Calculations on a two-dimensional (2D) nanosheet of HfPtSSe3 (+1% biaxial strain in its plane) with HSE06@PBE (remark: doubtful) yield an ionization potential of 5.92 eV.
With DFT-LDA, we obtain for chalcopyrite CuAlS2 (No. 122) (+2% uniaxial strain along [001]) a strain energy per atom of 1.418 meV/atom and a σ (uniaxial, tension positive) of 1.309 GPa.
Calculations on ordered ZnS0.5Se0.5 (No. 11) with DFT (PBE) yield a d_avg (Zn site to first-shell neighbours) of 2.826 angstrom.
Calculations on InGa3Al2N6 (Cm) (+1.5% biaxial strain in the (001) plane) with DFT (PBE) yield a maximum first-shell bond length around indium of 2.187 angstrom and a strain perpendicular to the (001) plane of -0.753 %.
Calculations on elpasolite Cs2NaBiF6 (Fm-3m) with MACE-MPA-0 (machine-learned potential) yield a frequency of the lowest Γ-point optical mode (negative values denote imaginary frequencies) of 49.67 cm-1.
Calculations on ordered Ba0.5Ca0.5MnO3 (No. 123) with PET-OMat-S (machine-learned potential) (remark: not the ground state; without LO-TO splitting) yield a highest Γ-point phonon frequency of 529 cm-1.
With DFT (PBEsol), we obtain for a two-dimensional (2D) nanosheet of WReO6 (remark: doubtful) a mean distance to the closest neighbouring atom of 1.796 angstrom and a shortest O–X distance (X in the first shell) of 1.678 angstrom.
Calculations on MoSSe (No. 187) with HSE06@PBE yield a calculated band-gap energy of 1.20 eV. Experiment gives MoSSe (P3m1) a band gap of 1.96 eV (film, 1 layer, 13 K, scanning tunnelling spectroscopy).
Calculations on LaYO3 (P3m1) with DFT (PBEsol) yield a frequency of the lowest Γ-point optical mode (negative values denote imaginary frequencies) of 119.6 cm-1.
Calculations on Pd6GeSi2 (No. 174) (-1.5% biaxial strain in the (0001) plane) with DFT (PBEsol) yield a V/N of 14.3 A^3/atom.
Calculations on HfNiPb5 (No. 123) with MACE-MPA-0 (machine-learned potential) yield a frequency of the lowest Γ-point optical mode (negative values denote imaginary frequencies) of -42.92 cm-1.
Calculations on Ca4HfN4 (No. 2) (-1% biaxial strain in the (100) plane) with DFT (PBEsol) (remark: doubtful) yield a hole eff. mass (directional harmonic avg.) of 2.010 m₀.
With DFT (PBEsol), we obtain for Ta3Mo3N4 (No. 99) (+6.75% shear strain between [001] and [110]) a mean distance to the closest neighbouring atom of 2.146 angstrom, a shortest Mo–X distance (X in the first shell) of 2.118 angstrom and a maximum first-shell bond length around molybdenum of 2.226 angstrom.
Calculations on WNbCo4 (No. 216) with DFT (PBE) yield a magnetic moment per atom of 0.12 μB per atom.
Calculations on GeSnO4 (P21/c) (+0.8% biaxial strain in the (001) plane) with rigid-ion Morse (force field) (remark: without LO-TO splitting) yield a highest Γ-point phonon frequency of 899 cm-1.
With DFT (r2SCAN), we obtain for Au2HgSiTe4 (No. 121) a compression modulus of 52 GPa.
Calculations on ordered GeHf0.5Ti0.5O3 (No. 107) with DFT (PBE) yield a calculated smallest direct gap of 2.605 eV.
Calculations on CaGeS2 (No. 166) with rSCAN yield a V/N of 21.7 A^3/atom.
With DFT-LDA, we obtain for TiFe3Ge8 (No. 21) a density of states N(E) averaged over approximately E_F ± 0.4 eV of 0.650 states/eV per atom, a DOS spin polarization near E_F of -17.50 % and a maximum local spin moment of 1.129 μ_B.
With PBE0, we obtain for monoclinic HfO2 (P21/c) (-1% biaxial strain in the (100) plane) a calculated band-gap energy of 6.28 eV. When unstrained HfO2 (monoclinic, P21/c) is measured, the band gap is 6.0 eV (approximate).
With TPSS, we obtain for gamma-TiH (No. 131) (-1.2% biaxial strain in the (001) plane) a calculated band-gap energy of 0.00 eV.
Calculations on HfSiO4 (No. 115) (at 20 GPa) with DFT (PBE) yield a V/N of 9.3 A^3/atom. In experiments on HfSiO4 (I41/amd) at ambient pressure, the volume is 10.73 Å³/atom (diffraction).
With DFT (PBEsol), we obtain for Ti2NbTa2C5 (No. 160) (-2.25% uniaxial strain along [0001], other dimensions held) a density of states N(E) averaged over approximately E_F ± 0.2 eV of 0.317 states/eV per atom, a strain energy per atom of 9.534 meV/atom and a σ (uniaxial, tension positive) of -12.89 GPa.
Calculations on rock-salt LiCl (Fm-3m) (+0.8% biaxial strain in the (110) plane) with PBE+D2 yield an average ε_∞ of 3.002 and a static refractive index n(0) averaged over directions of 1.733. Experiment gives unstrained LiCl (NaCl type, Fm-3m) an electronic permittivity of 2.7 (infrared reflectivity oscillator fit). Experiment gives unstrained LiCl (rocksalt, Fm-3m) a refractive index of 1.66 (single crystal).